1. BiInS2 (C2/m, no. 12): HSE06 density of states within about 0.2 eV of the Fermi energy 0.128 states/eV per atom
2. Cd3S2Te (Imm2, no. 44), (010) slab, t_film = 19.3 Å: r²SCAN computed minimum direct band gap 1.202 eV
3. TiV (P4/nmm), (001) surface, 6.4 Å film: r2SCAN+D3(BJ) density of states within about 0.2 eV of the Fermi energy 1.115 states/eV per atom
4. Mg7AlPt4 (C2), middle pair: r²SCAN shortest Al–Al distance 3.875 angstrom
5. Ga10Mg2B3N3P12 (Cm, no. 8), well-separated dopants: PBEsol computed largest energy gap near the Fermi level 0.440 eV, computed E_LUMO − E_HOMO 0.000 eV
6. CV2 (P-3m1, no. 164): r2SCAN-L average volume per atom 11 A^3/atom [observed: CV2 (Pbcn): volume 10.99 Å³/atom (diffraction)]
7. cubic CdS (F-43m, no. 216), Ca atom occupying a Cd lattice site, sublattice concentration 1/16: r2SCAN-L (remark: doubtful: it includes the strain energy of another functional's geometry) substitution energy E_sub -2.5 eV
8. Ni6Pt2FeMn3 (Pmm2, no. 25), neutral Ni vacancy defect (site 3 of 3), 24-atom simulation cell, with respect to the elemental phases: PET-OMat-S (machine-learned potential) E_form 1.7 eV
9. Ga6AsSb5 (C2, no. 5): HSE06 (remark: doubtful) computed largest energy gap near the Fermi level 0.815 eV, computed E_LUMO − E_HOMO 0.815 eV
10. SnAu2U (R-3m, no. 166), Al atom occupying a Sn lattice site, sublattice concentration 1/8: PBEsol lattice parameter along the a axis 4.899 angstrom, c-axis length 11.97 angstrom, average of the 8 shortest interatomic distances from the doping site 2.827 angstrom, atomic volume change ΔΩ/Ω_0 -0.848 %
11. Mo4S2Se3Te3 (P1, no. 1), neutral Te on the S site (site 2 of 2), 24-atom host supercell: HSE06 computed largest energy gap near the Fermi level 1.186 eV, computed E_LUMO − E_HOMO 1.186 eV
12. LiO2Cl (P4_2/ncm, no. 138): r2SCAN+D3(BJ) (remark: doubtful) hole eff. mass (directional harmonic avg.) 4.410 m₀
13. Ru6MoV (Amm2, no. 38): vdW-DF3-opt2 density of states within about 0.4 eV of the Fermi energy 1.120 states/eV per atom
14. Hg5SeTe4 (Cm, no. 8): SevenNet-0+D3(BJ) (machine-learned potential) enthalpy of formation -0.1 eV atom⁻¹
15. Al2ZnSe4 (P-42m, no. 111), neutral Al vacancy defect, 56-atom host supercell: HSE06 computed E_LUMO − E_HOMO 1.448 eV, total spin moment m_s of the cell 1 Bohr magnetons, largest single-site spin moment (m_max) 0.294 Bohr magnetons
16. marcasite-type RuN2, Au atom occupying a Ru lattice site, sublattice concentration 1/8: optPBE-vdW density of states within about 0.4 eV of the Fermi energy 0.413 states/eV per atom
17. glaserite-type Ru2NaRb3O8, Cl atom occupying an O lattice site (2-fold site), sublattice concentration 1/24: PBEsol lattice parameter along the a axis 6.088 angstrom, c-axis length 8.011 angstrom, average distance from the dopant site to its nearest neighbor 2.494 angstrom, atomic volume change ΔΩ/Ω_0 3.189 %
18. Ta2WMo2Si3 (C2/c), Pb substituting for Ta, 1 in 8: r²SCAN lattice parameter along the a axis 11.05 angstrom, lattice parameter b 9.748 angstrom, c-axis length 5.056 angstrom, average of the 15 shortest interatomic distances from the doping site 3.004 angstrom, atomic volume change ΔΩ/Ω_0 1.747 %
19. pyrite-type MgO2, Br atom occupying an O lattice site, sublattice concentration 1/32: r²SCAN lattice parameter along the a axis 4.904 angstrom, average distance from the dopant site to its nearest neighbor 2.204 angstrom, atomic volume change ΔΩ/Ω_0 4.399 %
20. NiPt2Mg (I4/mmm, no. 139): PBEsol+DMFT largest screened d-shell local moment in the paramagnetic phase 0.536 Bohr magnetons, max. d-shell μ_inst 1.029 Bohr magnetons, quasiparticle mass enhancement 2.213
21. majindeite (Mo3Mg2O8): AM05 (remark: doubtful: it includes the strain energy of another functional's geometry) enthalpy of formation -2.2 eV atom⁻¹
22. Ni8Co3Fe (P-31m, no. 162), (10-10) slab, t_film = 7.4 Å: LDA E_vac − E_F 4.3 eV
23. GaCd2CuTe3S (Cm, no. 8): PET-OMat-S (machine-learned potential) B_0 44 GPa
24. AlSeCl (P3m1): r2SCAN+D3(BJ) modulus of rigidity (Hill average) 14.34 GPa, modulus of elasticity (Hill average) 36.02 GPa, c11 80.58 GPa, c12 23.62 GPa, c13 5.25 GPa, c33 28.08 GPa
25. Th3P4-type Zr3N4: r2SCAN0 computed largest energy gap near the Fermi level 2.517 eV, computed E_LUMO − E_HOMO 2.517 eV [observed: band gap 1.6 eV (cubic Th3P4 type, direct; spectroscopy combined with theory, soft X-ray spectroscopy)]
26. ZrSn3Se8 (P-1), Bi substituting for Sn (site 1 of 2), 1 in 6: r2SCAN+rVV10 lattice parameter along the a axis 3.829 angstrom, lattice parameter b 6.695 angstrom, c-axis length 13.02 angstrom, average of the 6 shortest interatomic distances from the doping site 2.832 angstrom, atomic volume change ΔΩ/Ω_0 1.542 %
27. Cu8AgNiPt2 (P2/m, no. 10), neutral C interstitial, 24-atom host supercell: HISS density of states within about 0.4 eV of the Fermi energy 0.160 states/eV per atom
28. Bi2Ni2HfMg (I-42d, no. 122), (110) slab, t_film = 8.7 Å: MS1 (remark: doubtful: it includes the strain energy of another functional's geometry) γ_surf 1.3 J m⁻²
29. GaZnScCa (F-43m, no. 216), (110) slab, t_film = 9.7 Å: HSE06 computed E_g 0.0 eV
30. Al2SrTe4, (100)-cut slab, film thickness ~12 Å, plane indexed on the ordered lattice, S replacing the outermost Te atoms: HSE06 ionization energy 5.8 eV
31. Sr4Rb3CsSb4 (I4mm, no. 107): PBEsol computed E_g 1.2 eV
32. Ba4Sn3O10 (I4/mmm), Ta substituting for Sn (site 2 of 2), 1 in 6: r²SCAN lattice parameter along the a axis 4.162 angstrom, c-axis length 30.10 angstrom, average of the 6 shortest interatomic distances from the doping site 2.004 angstrom, atomic volume change ΔΩ/Ω_0 1.857 %